Computed values

When TiGe2O6 [P42/mnm] is calculated with r2SCAN, the density is 5.50 g/cm³, the energy above competing phases is 34 meV/atom and the cohesive energy is 5.56 eV/atom. Measurements on CsBr (CsCl type, Pm-3m) find a band gap of 7.3 eV (mostly low-temperature values). We ran PBE on CsBr [Cmcm] and found that its computed least direct gap is 4.20 eV. We ran r2SCAN on EuSO4 [Pnma] and found that its energy of formation is -2.35 eV per atom. We ran r2SCAN on TiAl3-type VPd3 and found that its net moment is 0.00 μB per atom. When Ca2LuOsO6 (calcium lutetium osmium oxide) [P21/c] is calculated with r2SCAN, the volume is 12.5 Å³ per atom. We ran PBE on the Ca-Au compound CaAu2 [Imma] and found that its energy of formation is -0.72 eV per atom. We ran PBE on the Nb-Co-Ni-Ga compound Nb3Co2Ni4Ga3 [P-3m1] (spin-paired calculation) and found that its density is 8.73 g/cm³, its cohesive energy is 5.14 eV/atom and its states at Fermi level is 0.86 per eV per atom. When Cs2ThF6 [C2/m] is calculated with HSE06, the net moment is 0.00 μB per atom. When MgNi2H3 (magnesium nickel hydride) [I4/mmm] is calculated with PBE, the shear modulus is 37 GPa and the Young's modulus is 101 GPa. When RbInBr4 (rubidium indium bromide) [I41/a] is calculated with HSE06, the computed band gap is 4.02 eV. We ran r2SCAN on the Ti-Ni-Al compound TiNi6Al [P4/mmm] and found that its density is 7.95 g/cm³, its energy above competing phases is -3 meV/atom, its cohesive energy is 4.98 eV/atom and its states at Fermi level is 0.57 per eV per atom. We ran HSE06 on InOBr [Pmmn] and found that its computed least direct gap is 3.37 eV. When Hf3Ta2Ge3C [I-42m] is calculated with r2SCAN, the energy of formation is -0.50 eV per atom. We ran r2SCAN on Fe2TaTe4 (iron tantalum telluride) [I-42m] and found that its net moment is 0.00 μB per atom. When Mn2NiPtSb2 [I-42d] is calculated with r2SCAN, the largest atomic moment is 3.99 μB, the magnetisation is 0.86 T, the size of the spin polarisation at Fermi level is 49 % and the lead of parallel spins over the best other order is 137 meV per magnetic atom. We ran r2SCAN on UTa4N4 [I4/m] and found that its net moment is 0.00 μB per atom. We ran PBE on half-Heusler MnNiAs and found that its volume is 14.9 Å³ per atom. When ScSn2TaO6 (scandium tin tantalum oxide) [R3m] is calculated with HSE06, the computed band gap is 3.60 eV. Experimentally, Al2O3 (R-3c) has a volume of 8.47 Å³/atom (diffraction) and a bulk modulus of 251 GPa (trigonal, polycrystal, 293 K). We ran AFQMC on the volume (with the RPA's size correction and r²SCAN's curve) on α-Al2O3 [R-3c] and found that its volume by AFQMC is 8.58 Å³ per atom and its bulk modulus by AFQMC is 250 GPa. When the Sr-Pt-Bi compound Sr2PtBi [Cmcm] is calculated with PBE, the computed band gap is 0.00 eV. When Mo6Sb11Te3 [Imm2] is calculated with PBE, the volume is 22.6 Å³ per atom. When UO2Br2 [Pnma] is calculated with r²SCAN+rVV10, the net moment is 0.00 μB per atom. As measured, OsO2 (P42/mnm) has a formation enthalpy of -294.55 kJ/mol (298 K). We ran r2SCAN on OsO2 (osmium oxide) [P21/c] and found that its energy of formation is -1.04 eV per atom. When NaMnAlAs2 [I-4m2] is calculated with r2SCAN, the largest atomic moment is 3.85 μB, the magnetisation is 0.00 T and the lead of parallel spins over the best other order is -262.8 meV per magnetic atom. We ran r2SCAN on Ta3AlC2 MAX phase and found that its lowest plasma frequency of any direction is 1.56 eV, its highest plasma frequency of any direction is 1.83 eV, its root-mean-square Fermi velocity is 4.80 10⁵ m/s, its resistivity times mean free path is 78.9 10⁻¹⁶ Ω m², its resistivity times mean free path, along the best axis is 73.3 10⁻¹⁶ Ω m² and its resistivity times mean free path, along the worst axis is 93.2 10⁻¹⁶ Ω m². When Na2ZrGe2O7 [C2/c] is calculated with PBEsol, the net moment is 0.00 μB per atom. We ran PBE force theorem, mean field on the Co-Ni-Pt compound CoNi2Pt [I4/mmm] (transition: Curie) and found that its mean-field Curie temperature by the force theorem is 1003 K. When Li5Cu9Al2Si4 (lithium copper aluminum silicide) [P-4m2] is calculated with derived from the RPA on formation and cohesion (on PBEsol's orbitals), the formation energy per Li atom by the RPA is -0.82 eV. When LiAgAl2Se4 [I-4] is calculated with HSE06, the computed band gap is 3.14 eV. When CaTiN2 (calcium titanium nitride) [Pmmn] is calculated with PBE, the net moment is 0.00 μB per atom. We ran PBE on K4Li2Y3H11 [I4mm] and found that its energy of formation is -0.43 eV per atom. When K2BaI4 [I-42d] is calculated with r²SCAN+rVV10, the energy of formation is -1.86 eV per atom.